indium gallium aluminum sulfide In2GaAlS6 (space group P-6m2, no. 187), external pressure of 2 GPa by DFT (PBE) → hole eff. mass (directional harmonic avg.) 0.823 mₑ
molybdenum (Mo) (space group Im-3m) by DFT (PBE) → a-axis lattice constant 3.161 angstrom, D$_{calc}$ 10.09 g cm⁻³, average distance from each atom to its closest neighbor 2.738 angstrom; vs experimental value: a = 3.15 Å (bcc, 298 K), density = 10.2 g/cm³ (bcc, 298 K)
ReSSe (space group R3m) by r2SCAN+rVV10 (remark: doubtful: it relaxed to a cell whose proportions differ from the given one's by over 8%) → lowest optical phonon frequency at Γ (imaginary shown as negative) 197.4 1/cm
PtAuIn2Ge2 (space group R-3m), -0.8% uniaxial strain along [11-20] by DFT (PBE) → near-Fermi-level density of states (DOS, window half-width ≈ 0.2 eV) 0.397 states/eV per atom, strain-induced change in total energy 0.068 meV/atom, uniaxial normal stress (compression negative) -0.218 GPa
CdAg$_3$ (space group P6$_3$/mmc), [11-20] axis strained uniaxially by -1% by DFT (PBEsol) → average transverse strain 0.366 %
Sc$_2$YAlO$_6$ (space group R32) by DFT (PBE) → conduction-band effective mass 0.50 mₑ
NiPdCo$_2$Ge$_4$ (space group Pm), biaxially strained by +0.75% in the (001) plane by DFT (PBEsol) → theoretical electronic band gap 0.00 eV
Ca3ZnO4 (space group Pm-3m) by MACE-MPA-0+D3(BJ) (machine-learned potential) → lowest optical phonon frequency at Γ (imaginary shown as negative) -116.0 1/cm
SnRb$_2$Br$_4$Cl$_2$ (space group I4/mmm) by GW (G0W0@PBE) → theoretical E$_g$^dir 3.513 eV
BiSbSeTe$_2$ (space group P1), applied [100]–[001] shear of +2.25% by r2SCAN+D3(BJ) → average distance from each atom to its closest neighbor 2.919 angstrom, d$_{min}$(Te–first shell) 2.919 angstrom, maximum distance from Te to its first-shell neighbors 3.185 angstrom
Ti2WAl9 (space group P4/mmm), -1.6% uniaxial strain along [001] by DFT (PBEsol) → a-axis lattice constant 3.982 angstrom, c-axis lattice parameter 11.51 angstrom, D$_{calc}$ 4.755 g cm⁻³, average distance from each atom to its closest neighbor 2.744 angstrom, d$_{min}$(Al–first shell) 2.718 angstrom, maximum distance from Al to its first-shell neighbors 2.816 angstrom
Sn$_2$CuCoNb$_2$ (space group P3m1), [1-100] axis strained uniaxially by +3% by DFT (PBE) → V/N 17.5 Å³/atom
VNbN$_2$ (space group Pmm2), biaxially strained by +0.8% in the (001) plane by r2SCAN meta-GGA → V/N 9.8 Å³/atom
Be$_4$CdS$_5$ (space group R3m) by mBJ → conduction-band effective mass 0.95 mₑ
Ti3Co2Ni2Si5 (space group Pmm2), +2% biaxial strain in the (001) plane by WC → theoretical electronic band gap 0.00 eV
ilmenite-type SnMnO3 (space group R-3) by DFT (PBEsol) → V/N 11.9 Å³/atom; vs experimental value: volume = 12.02 Å³/atom (diffraction)